## Hf2GaN [R3m], external pressure of 2.5 GPa
LDA results
theoretical bandgap energy: 0.0 eV

## rutile VO2
PET-OMat-S (machine-learned potential) results
remark: doubtful: it relaxed to a cell whose proportions differ from the given one's by over 8%; without LO-TO splitting
highest phonon wavenumber at q = 0 (without LO–TO splitting): 765 cm^-1
expt.: VO2 (low-temperature phase, P21/c): highest zone-centre phonon = 710 cm⁻¹ (infrared-active, E perpendicular to a_m, infrared spectroscopy)

## W2V2Si3Ge [Pm]
PET-OMAD-S (machine-learned potential) results
E_f: -0.2 eV atom⁻¹

## Mo2SiGe [Cmmm]
r2SCAN results
density of states N(E) averaged over approximately EF ± 0.2 eV: 0.772 states/eV per atom
average electron speed at the Fermi level: 5.620 10⁵ m/s

## RbKZn2P2 [P-3m1]
PET-OMat-S (machine-learned potential) results
remark: without LO-TO splitting
highest phonon wavenumber at q = 0 (without LO–TO splitting): 301 cm^-1

## CdHg2MgTe4 [I-4]
MACE-MPA-0 (machine-learned potential) results
lowest ω_opt(Γ) (< 0 if imaginary): 25.56 cm^-1

## CaLaPdAu [Amm2]
TPSS results
remark: doubtful: it includes the strain energy of another functional's geometry
E_f: -0.7 eV atom⁻¹

## SrPtO3 [P6_322]
rMS-RPBEl results
remark: doubtful
effective mass of electrons: 1.69 mₑ

## PdAg [Fddd]
PBEsol results
volume: 16 Å³ per atom

## CdAt3 [C2]
PBEsol results
remark: doubtful
harmonic average of the effective mass of holes over crystal directions: 1.044 mₑ

## In3GaAl3As7 [R3m]
PET-MAD-S 1.6 (machine-learned potential) results
GH: 32.43 GPa
isotropic Young's modulus in the Voigt–Reuss–Hill (VRH) scheme: 82.83 GPa
elastic stiffness constant C11: 110.0 GPa
elastic stiffness constant C12: 40.41 GPa
elastic stiffness constant C13: 32.99 GPa
elastic stiffness constant C33: 124.8 GPa

## In2BiTe [R-3m]
PET-OMat-S (machine-learned potential) results
lowest ω_opt(Γ) (< 0 if imaginary): 59.19 cm^-1

## BaZnGa [P6_3/mmc]
AM05 results
volume: 28 Å³ per atom

## MgCd3Zn3S7 [R3m]
PET-OMat-S (machine-learned potential) results
E_f: -0.8 eV atom⁻¹

## LaHfGe [P4/nmm]
PET-OMat-S (machine-learned potential) results
GH: 19.99 GPa
isotropic Young's modulus in the Voigt–Reuss–Hill (VRH) scheme: 53.67 GPa
elastic stiffness constant C11: 94.69 GPa
elastic stiffness constant C12: 58.96 GPa
elastic stiffness constant C13: 37.41 GPa
elastic stiffness constant C33: 69.27 GPa

## CsNaLiTaS4 [I-4], external pressure of 2 GPa
SCAN0 results
theoretical bandgap energy: 4.5 eV

## Cu2Sb-type MnAlGe, ε_biax = +1% in the (110) plane
LDA results
magnetic moment: 0.7 μB per atom
expt.: unstrained MnAlGe (Cu2Sb type, P4/nmm): saturation moment per atom = 0.567 μB

## Na2TlNbO4 [I-42m]
GAM results
remark: without LO-TO splitting
highest phonon wavenumber at q = 0 (without LO–TO splitting): 767 cm^-1

## CsZnInBr2Cl4 [C2]
LDA+U results
volume: 30 Å³ per atom

## baddeleyite-type TiO2 [P21/c], -1.5% biaxial strain in the (001) plane
HSE06 results
lowest ω_opt(Γ) (< 0 if imaginary): 135.5 cm^-1

## InAlTe3 [R3c]
PET-OMAD-S (machine-learned potential) results
E_f: -0.3 eV atom⁻¹

## SrCaIr2Fe2Ge4 [C222]
MS-B86bl results
remark: doubtful: it includes the strain energy of another functional's geometry
E_f: -0.4 eV atom⁻¹

## Sc2HfN [Immm]
rVV10 results
density of states N(E) averaged over approximately EF ± 0.2 eV: 0.838 states/eV per atom
average electron speed at the Fermi level: 2.702 10⁵ m/s

## FeSi2 [P4/mmm], -0.8% biaxial strain in the (001) plane
LDA results
lowest ω_opt(Γ) (< 0 if imaginary): 237.0 cm^-1

## TaVIr2O8 [Immm]
AM05 results
theoretical bandgap energy: 0.0 eV

## Ca2ScIO6 [R3]
SevenNet-0 (machine-learned potential) results
elastic stiffness constant C44: 26.81 GPa
Poisson's ratio νH in the Hill approximation: 0.321
longitudinal wave velocity of the polycrystalline aggregate: 4.878 km/s
polycrystalline transverse sound velocity: 2.503 km/s
θD from elastic constants: 344.9 K

## Sr2PtPd [Fm-3m]
r2SCAN results
E_f: -0.7 eV atom⁻¹

## Mg2ZrTi3O10 [Cm]
PBEsol results
E_f: -3.1 eV atom⁻¹

## Ti3RuAg4 [P4/mmm], on the lattice of Ti3RuPd4
r2SCAN results
magnetic moment: 0.1 μB per atom

## Sc3NiCu2 [P4/mmm]
PBEsol results
lowest ω_opt(Γ) (< 0 if imaginary): 95.84 cm^-1
phonon-limited basal-plane resistivity at 300 K: 18.67 μΩ·cm
e-ph resistivity at 300 K (I ∥ c): 25.78 μΩ·cm
λep: 0.420
electron mean free path (EMFP) at 300 K: 4.549 nm

## chalcopyrite CuInTe2
r2SCAN results
lowest ω_opt(Γ) (< 0 if imaginary): 51.27 cm^-1
isotropic average of the lattice thermal conductivity tensor at 300 K: 7.796 W m-1 K-1
phonon thermal conductivity perpendicular to the c-axis at 300 K: 7.788 W m-1 K-1
lattice thermal conductivity in the c direction at 300 K: 7.813 W m-1 K-1
isotropic average of the lattice thermal conductivity tensor at 300 K in the absence of isotopic disorder: 7.893 W m-1 K-1
expt.: thermal conductivity = 4.8 W/(m K) (300 K, less the electrons' part), thermal conductivity = 4.9 W/(m K) (chalcopyrite, 300 K)

## TiSnTe4 [P3m1]
HSE06 results
theoretical bandgap energy: 0.0 eV